MnRu3 in P63/mmc, (10-10) surface / r²SCAN / work function: 4.6 eV
rhombohedral InCr(BO3)2 in R-3 / r2SCAN+U / density: 4.94 g/cm³ / energy above competing phases: -1 meV/atom
TiMn2 in P63/mmc / r2SCAN+DMFT at 600 K with a fixed double counting (remark: with mostly assumed scattering) / paramagnet's power factor at 600 K by DMFT: 0.0 μW/(cm K²) / paramagnet's electronic thermal conductivity at 600 K by DMFT: 16.2 W/(m K)
orthorhombic Zr9TiIn2 in Pmmm / PBEsol with the coupling to phonons / Sommerfeld coefficient γ: 60.74 mJ/(mol K²)
Sr3BiN in Pm-3m / phonons at Γ and the response to a field (r2SCAN) / static permittivity, as AMSET was given it: 29.3 / polar phonon's effective energy: 29 meV
rhombohedral La2CF in R-3m / r2SCAN, from the optical spectrum / plasma energy of the free electrons: 4.29 eV
monoclinic Ga3SiCN3 in Pm / HSE / computed band gap: 3.9 eV
Ba3SiO5 in I4/mcm / r²SCAN / volume: 17 Å³ per atom [experimental value: volume 16.62 Å³/atom (diffraction)]
monoclinic gallium niobate in C2/m / r²SCAN / lattice thermal conductivity along a at 300 K by the Boltzmann equation in r2SCAN: 7.40 W/(m K) / lattice thermal conductivity along b at 300 K by the Boltzmann equation in r2SCAN: 11.15 W/(m K) / lattice thermal conductivity along c at 300 K by the Boltzmann equation in r2SCAN: 7.91 W/(m K) / free path beyond which half of the heat is carried at 300 K by the Boltzmann equation in r2SCAN: 46.2 nm / mean lattice thermal conductivity with one isotope of each element at 300 K by the Boltzmann equation in r2SCAN: 8.84 W/(m K) / share of the heat-carrying phonons' scattering that is by four-phonon collisions at 300 K by the Boltzmann equation in r2SCAN: 5.7 %
K2NiF4-type Sr2CrO4 / r²SCAN / density: 5.38 g/cm³ / energy above competing phases: -8 meV/atom / cohesive energy: 5.44 eV/atom / states at Fermi level: 0.22 per eV per atom
Sc5S7 in C2/m / r2SCAN+rVV10 / net moment: 0.0 μB per atom
aragonite calcium carbonate / phonons at Γ and the response to a field (r2SCAN) / static permittivity, as AMSET was given it: 9.1 / polar phonon's effective energy: 49 meV
trigonal TiMnFe4 in P3m1 / phonons alone in PBEsol, with the spins held in order, at 300 K (remark: relaxed again to a volume 11% smaller than its try's) / phonon-limited resistivity at 300 K: 20.54 μΩ cm / phonon-limited mean free path of electrons at 300 K: 6.0 nm
BaTiF6 in R-3m / r2SCAN+U+rVV10 / electrons' least distance to the next band, among the states near their edge: 0.02 eV / electron mass in the lightest direction: 9.24 mₑ / electron mass in the heaviest direction: 10.16 mₑ / distance from the electrons' edge to the other spin's: 0.00 eV / electrons' distance to the next band at their edge: 0.14 eV / holes' least distance to the next band, among the states near their edge: 0.38 eV
LiInS2 in Pna21 / r2SCAN's bands fitted to HSE06's (with spin-orbit coupling) / band gap of the bands used, in HSE06 with spin-orbit coupling: 3.30 eV
triclinic Ag4Mo5O17 in P-1, temperature: 100 / Boltzmann equation in r2SCAN / mean width of the phonons, as a share of their frequency, at 100 K by the Boltzmann equation in r2SCAN: 2.64 % / share of the lattice thermal conductivity that is tunnelling between modes at 100 K by the Boltzmann equation in r2SCAN: 28.24 %
monoclinic K6Co2O7 in P2_1/c / r2SCAN+U / density: 2.84 g/cm³ / energy above competing phases: -14 meV/atom
SrCd3O4 in Cmmm, gap: G0W0, wavelength: 589, thickness: 500 / r2SCAN with independent particles and G0W0's gap, where absorption reaches 1 per μm (remark: 0.81 eV above the gap) / photon energy at which absorption reaches 1 per μm: 2.32 eV
cubic CoScTe in F-43m / r2SCAN+rVV10 / volume: 18 Å³ per atom
ZnPtO3 in R3c / r²SCAN / computed band gap: 1.2 eV
tetragonal GdAgTe2 in P-42_1m, temperature: 300, mass of: Ag, mass: 197.0 / Boltzmann equation in r2SCAN, with Ag's mass set to 197 / mean width of the phonons, as a share of their frequency, at 300 K by the Boltzmann equation in r2SCAN, with one element's mass changed: 6.06 % / share of the lattice thermal conductivity that is tunnelling between modes at 300 K by the Boltzmann equation in r2SCAN, with one element's mass changed: 17.89 % / share of the heat-carrying phonons' scattering that is by four-phonon collisions at 300 K by the Boltzmann equation in r2SCAN, with one element's mass changed: 13.2 % / free path beyond which half of the heat is carried at 300 K by the Boltzmann equation in r2SCAN, with one element's mass changed: 18.5 nm
monoclinic Gd2W2O9 in P2_1/c / r2SCAN+U / bulk modulus: 133 GPa
orthorhombic Ba2Au5Zn3 in Ibam / r²SCAN / net moment: 0.0 μB per atom
orthorhombic Ac2Hg5 in Ibam / r2SCAN, for the best-conducting or the mean polarisation / energy of the lowest plasmon for the best-conducting or the mean polarisation: 8.79 eV
double perovskite strontium nickel tungstate in I4/m, temperature: 300 / Boltzmann equation in PET-OMat, on a structure that the potential relaxed and DFT didn't / mean width of the phonons, as a share of their frequency, at 300 K by the Boltzmann equation in a learned potential: 5.06 % / share of the lattice thermal conductivity that is tunnelling between modes at 300 K by the Boltzmann equation in a learned potential: 20.10 % / share of the heat-carrying phonons' scattering that is by four-phonon collisions at 300 K by the Boltzmann equation in a learned potential: 16.6 % / free path beyond which half of the heat is carried at 300 K by the Boltzmann equation in a learned potential: 2.7 nm
CuHg2BS4 in I-42m / HSE / computed band gap: 1.4 eV
ZnMn2Te4 in Fd-3m, (100) surface / r²SCAN / surface energy: 0.3 J/m²
orthorhombic ZnGa3ON3 in Pmn2_1 / HSE / computed least direct gap: 2.78 eV / computed band gap with spin-orbit coupling: 2.77 eV
cubic EuY2O4 in Fd-3m / r2SCAN, from the elastic constants / longitudinal sound speed of a polycrystal: 5.64 km/s / shear sound speed of a polycrystal: 2.85 km/s / Debye temperature from the elastic constants: 373 K
orthorhombic Sc2CuSe in Cmcm / Boltzmann equation in the hybrid HSE06 (remark: without scattering by electrons; metallic, and in good metals electrons carry most of the heat; the lattice part leaves out scattering by electrons, so may be too high) / ratio of the lattice thermal conductivity in HSE06 at 300 K in the best direction to that in the worst: 3.52 / lattice thermal conductivity in HSE06 at 300 K in the worst direction: 2.64 W/(m K) / mean lattice thermal conductivity at 300 K by the Boltzmann equation in HSE06: 6.70 W/(m K)
YCuSb2 in P4/nmm, (201) surface / r²SCAN (remark: perhaps lowered by a distortion) / surface energy: 0.8 J/m²
half-Heusler LiAlSi / HSE / computed band gap: 0.5 eV